Simulation summary

Within r2SCAN meta-GGA, Sc2CoPd in P4/mmm is found to have a lowest zone-centre optic mode frequency (negative when imaginary) of 132.0 cm^-1.

NbMo in Amm2 was studied in BEEF-vdW, where its atomic volume equals 16.9 Å³ per atom.

Ag8SF6 in R-3 (+1.5% (10-10) biaxial strain, out-of-plane dimension fixed) was studied in PET-MAD-S 1.6 (machine-learned potential) (remark: without LO-TO splitting), where its ω_max(Γ) equals 331 cm^-1.

V2CSe2 in R-3m was studied in r²SCAN+D3(BJ), where its atomic volume equals 14.9 Å³ per atom.

Within HSE06+D3(BJ), C2F4S2 in P2_1/c (remark: doubtful: it relaxed to a cell whose proportions differ from the given one's by over 8%) is found to have a calculated smallest valence-to-conduction band gap at the same k-point of 4.579 eV.

Within TM, Ti4GaB2S in P-6m2 is found to have an atomic volume of 13.8 Å³ per atom.

BaInBi in P3m1 was studied in rSCAN, where its mh* (harmonic average over directions) equals 0.216 m₀.

β-Ga2O3 (uniaxial strain ∥ [010]: -2%) was studied in r2SCAN meta-GGA, where its distance from oxygen to the furthest atom in its first coordination sphere equals 2.051 Å and its mean lateral strain ε_lat equals 0.556 %.

Ga4NAs2Sb in I-4 was studied in SevenNet-l3i5+D3(BJ) (machine-learned potential), where its arithmetic mean of the Voigt and Reuss shear moduli equals 21.51 GPa, its E_Hill equals 58.27 GPa, its stiffness matrix element C11 equals 82.97 GPa, its stiffness matrix element C12 equals 56.66 GPa, its stiffness matrix element C13 equals 58.36 GPa and its stiffness matrix element C33 equals 87.64 GPa.

Within r2SCAN meta-GGA, Ag2PtF6 in R-3 is found to have an atomic volume of 14.2 Å³ per atom.

Within SCAN, Hf5Pd3 in P4/mmm is found to have a mean density of states in a window of roughly ±0.2 eV centred on EF of 0.684 states/eV per atom.

Within GFN1-xTB (tight binding), GaAl4PAs4 in Imm2 is found to have a Debye temperature from elastic wave velocities of 332.9 K.

Within PET-OMAD-S+D3(BJ) (machine-learned potential), Mg3Ta2O8 in R-3m is found to have a lowest zone-centre optic mode frequency (negative when imaginary) of 65.68 cm^-1.

Within r2SCAN meta-GGA, NbVB8 in C2/m is found to have a mean separation ⟨d⟩ between vanadium and its 12 closest neighbors of 2.257 Å and a mean separation ⟨d⟩ between niobium and its 12 closest neighbors of 2.300 Å.

In experiments on unstrained BiNbO4 (P-1), the volume is 13.55 Å³/atom (diffraction). Within DFT (PBEsol), BiNbO4 in C2/c (+2% biaxial strain in the (001) plane) is found to have an atomic volume of 13.3 Å³ per atom.

Within MS1, K2MgZnAu2Se4 in C222 is found to have a mh* (harmonic average over directions) of 0.431 m₀.

TaFeIr2 in I-4m2 was studied in PET-OMat-S (machine-learned potential) (remark: not the ground state), where its lowest zone-centre optic mode frequency (negative when imaginary) equals 107.9 cm^-1.

Within SCAN, Ni2PtPd in P4/mmm is found to have a mean density of states in a window of roughly ±0.2 eV centred on EF of 0.986 states/eV per atom, a mean Fermi velocity ⟨vF⟩ of 3.631 10⁵ m/s, a spin polarization ratio near the Fermi energy of -63.27 % and a largest local magnetic moment (spin contribution) of 0.975 Bohr magnetons.

Within r²SCAN+D3(BJ), GeBiTe2Se in C2 (under biaxial strain of -0.5% in the (001) plane) is found to have a strain energy of 0.384 meV atom⁻¹ and a mean in-plane stress (negative in compression) of -0.381 GPa.

Within RPA@r²SCAN, SnRuGe in F-43m is found to have a formation enthalpy of 0.06 eV atom⁻¹.

Within r2SCAN meta-GGA, Al2B6N5P3 in P3m1 is found to have a lattice parameter a of 2.953 Å, a lattice constant c of 19.71 Å, a volumetric mass density of 3.143 g/cm3, a mean nearest-neighbor separation of 1.709 Å, a shortest N–neighbor distance in the first coordination shell of 1.555 Å and a distance from nitrogen to the furthest atom in its first coordination sphere of 1.877 Å.

LaIn2BiTe2S2 in P2/m was studied in r2SCAN meta-GGA (remark: doubtful: the gap is so narrow that the bands may be inverted), where its effective mass of electrons equals 0.14 m₀.

BCl in P4_2/nmc (P = 1 GPa) was studied in HSE06+D3, where its change in cell volume equals -12.10 %.

TaPtCoAl in P4mm was studied in r2SCAN meta-GGA, where its resistivity ρ at 300 K equals 14.7 μΩ·cm.